First-principles data

formula, symmetry, system, theory, remark, result, experimental value
Al1 In7 Sb8, Amm2, -, r2SCAN, doubtful: the gap is so narrow that the bands may be inverted, harmonic average of the effective mass of holes over crystal directions 0.047 m0, -
Ag2 B1 Pd6, Fm-3m, -, PBEsol, -, electronic density of states near the Fermi level (within about 0.2 eV) 0.500 states/eV per atom, -
C1 Co6 Hf2, Fm-3m, -, PET-OMat-S (machine-learned potential), -, polycrystalline shear modulus in the Voigt-Reuss-Hill approximation 103.5 GPa; Young's modulus (Voigt–Reuss–Hill average) 266.1 GPa; stiffness matrix element C11 312.4 GPa; stiffness matrix element C12 154.4 GPa; stiffness matrix element C44 124.0 GPa; Poisson's ratio νH in the Hill approximation 0.286, -
SrMgAg2In2, P-3m1, -, PET-OMat-S (machine-learned potential), -, ΔEf -0.30 eV/atom, -
Hg2 Mg1 Te6 Zn3, C2, under biaxial strain of -1.6% in the (001) plane, HSE06, -, lattice parameter a 6.203 Å; b 18.80 Å; unit cell dimension c 6.446 Å; volumetric mass density 6.131 g cm⁻³; mean nearest-neighbour (NN) spacing 2.694 Å; minimum first-shell coordination distance d_min of Hg 2.815 Å, -
Cd3 Se1 Te2, C222, -, LDA, -, ΔEf -0.30 eV/atom, -
Ca1 Cr1 F6, R-3, -, r²SCAN+SOC, -, maximum site-projected spin moment 2.004 μB; maximum on-site orbital magnetic moment (absolute value) 0.137 μB, -
Ba1 Ca1 S3 Zn1, Cmcm, -, HSE06, -, calculated Eg (direct) 3.323 eV, -
Fe1 Ta1 Te3, P21/m, FM state, HSE06+D3(BJ), doubtful: it includes the strain energy of another functional's geometry, ΔEf -0.31 eV/atom, -
C1 S2, P63/mmc, -, PET-OMAD-S (machine-learned potential), doubtful: it includes the strain energy of another functional's geometry, ΔEf 1.62 eV/atom, -
GeS2, I-42d, -, PBEsol, -, calculated band gap Eg 2.31 eV, "GeS2 (amorphous): optical gap = 3.2 eV (298 K, approximate)"
Nb2MoWS10, P-4m2, -, r2SCAN, -, cell volume per atom 25.8 Å³ per atom, -
C9H6FeO8, P-1, at 0.5 GPa, r²SCAN+D3(BJ), -, minimum optical phonon frequency ω_min at the Γ point (imaginary modes negative) 38.40 cm-1, -
Ag1 Au4 Ga1, Cmmm, -, r2SCAN, -, volumetric mass density 15.48 g cm⁻³; mean nearest-neighbour (NN) spacing 2.791 Å; lattice parameter a 4.804 Å; b 9.066 Å; unit cell dimension c 4.756 Å; mean Ga-site bond distance (CN = 14) 3.004 Å, -
Ir1 Mo2 O6, P-3m1, -, r2SCAN, not the ground state, incompressibility 296 GPa, -
Ba3Sc2HfO9, P-3m1, -, rSCAN, -, electronic density of states near the Fermi level (within about 0.4 eV) 0.799 states/eV per atom, -
Ag3 Al1 Ga2 S6, P31c, -, PBEsol, -, strong-absorption onset (α = 10 μm⁻¹) 2.063 eV; reflectance R at λ = 589 nm 34.52 %; index of refraction at 589 nm 3.769; absorption index k at 589 nm 0.529; index of refraction at 193 nm 2.364; absorption index k at 193 nm 2.183, -
Cu1 Ru3 Zn4, Cmcm, -, PBEsol, -, electronic density of states near the Fermi level (within about 0.4 eV) 0.980 states/eV per atom, -
rock-salt LaS, Fm-3m, -, PET-OMat-S (machine-learned potential), -, incompressibility 78 GPa, bulk modulus = 83 GPa (fcc)
Ag5 Al4, P-1, under uniaxial strain of +1.5% in the [001] direction, SevenNet-0 (machine-learned potential), -, cell volume per atom 17.0 Å³ per atom, -
Mo1 Ni1 Ru2, P4/mmm, under uniaxial strain of +1.6% in the [100] direction, MS2, -, electronic density of states near the Fermi level (within about 0.2 eV) 0.566 states/eV per atom; mean Fermi velocity ⟨vF⟩ 5.116 10⁵ m/s, -
YGaN2, P-3m1, -, PBEsol, doubtful: the gap is so narrow that the bands may be inverted, harmonic average of the effective mass of holes over crystal directions 0.420 m0, -
Ba3 O24 Sr5 Ti8, P4/mmm, under biaxial strain of -1.5% in the (110) plane, rigid-ion Morse (force field), -, cell volume per atom 12.1 Å³ per atom, -
Cd1 Cl1 O2 Sb1, C2/m, -, SOGGA, doubtful, harmonic average of the effective mass of holes over crystal directions 1.488 m0, -
Pb1 Zr1, Cmcm, -, HISS, -, calculated band gap Eg 0.00 eV, -
B2 Fe1 Pd1, Imma, -, MACE-MPA-0 (machine-learned potential), without LO-TO splitting, highest-frequency Γ mode without LO–TO splitting 592 cm-1, -
Fe2 Pt7, P-31m, under uniaxial strain of +1.5% in the [0001] direction, PBEsol+DMFT, -, largest persistent d-electron local moment in the paramagnet 2.826 μB; maximum short-time (τ = 0) d-shell moment 2.978 μB, -
LuCl3, P63/m, -, HSEsol, -, calculated band gap Eg 5.08 eV, -
Ba2 Pt6 Si1, C2/m, -, r2SCAN, -, cell volume per atom 19.8 Å³ per atom, -
KCrS2O8, P-3, -, OFR2, -, magnetization M 0.25 μB/atom, "saturation moment per atom = 0.25 μB (powder, 1.8 K, magnetisation against field)"
Ir1 Re3, Pm-3m, -, PET-OMat-S (machine-learned potential), -, polycrystalline shear modulus in the Voigt-Reuss-Hill approximation 171.7 GPa; Young's modulus (Voigt–Reuss–Hill average) 442.1 GPa; stiffness matrix element C11 491.7 GPa; stiffness matrix element C12 275.0 GPa; stiffness matrix element C44 233.7 GPa; Poisson's ratio νH in the Hill approximation 0.288, -
Bi6 O12 Os1, R-3, -, CHGNet 0.3.0 (machine-learned potential), -, cell volume per atom 15.9 Å³ per atom, -